DFT results

SevenNet-0 (machine-learned potential) predicts that Cu in Fm-3m has a volume of 11.8 Å³ per atom. When it is measured, the volume is 11.81 Å³/atom (diffraction).
DFT (PBEsol) gives SrPbTi2O6 in Pmm2 a volume of 12.1 Å³ per atom.
DFT (PBE) predicts that Pd in Fm-3m has a volume of 15.5 Å³ per atom. Measurements on it find a volume of 14.75 Å³/atom (diffraction).
DFT (PBE) gives ZnLiAl in P4mm a volume of 17.2 Å³ per atom.
DFT (PBEsol) gives half-Heusler MgCuSb ((001) in-plane biaxial strain of -1.5%) a volume of 19.2 Å³ per atom. In experiments on unstrained MgCuSb (F-43m), the volume is 19.55 Å³/atom (diffraction).
PET-OMat-S (machine-learned potential) gives CuCoAl2 in I4/mmm a volume of 12.4 Å³ per atom.
DFT (PBEsol) gives K2Li2AsBr in R3m (at a pressure of 1 GPa) a volume of 30.6 Å³ per atom.
GFN1-xTB (tight binding) gives rocksalt PbTe in Fm-3m ((110) in-plane biaxial strain of -1.5%) a volume of 29.6 Å³ per atom. Experimentally, unstrained PbTe (Fm-3m) has a volume of 33.61 Å³/atom (298 K, diffraction).
vdW-DF-cx predicts that Ti2Cl3I3 in Pm (uniaxial [010] strain of +1.5%) has a volume of 30.3 Å³ per atom.
DFT-LDA gives MoSTe in P-3m1 a volume of 20.6 Å³ per atom.
DFT (PBEsol) predicts that Sr2NbTiO6 in P4/mmm (+0.5% biaxial strain in the (001) plane) has a volume of 12.5 Å³ per atom.
rev-vdW-DF2 gives ScHO2 in Cmc2_1 a volume of 10.6 Å³ per atom.
GFN1-xTB (tight binding) predicts that Al3GaAs4 in R3m has a volume of 22.3 Å³ per atom.
DFT (PBEsol) gives Sc3GaO6 in R3 a volume of 11.8 Å³ per atom.
PET-OMat-S (machine-learned potential) predicts that LaGaGe in P-6m2 has a volume of 23.6 Å³ per atom.
rigid-ion Morse (force field) gives tetragonal BaTiO3 in P4mm (+1% biaxial strain in the (001) plane) (remark: doubtful) a volume of 12.9 Å³ per atom. In experiments on unstrained BaTiO3 (P4mm), the volume is 12.85 Å³/atom (diffraction).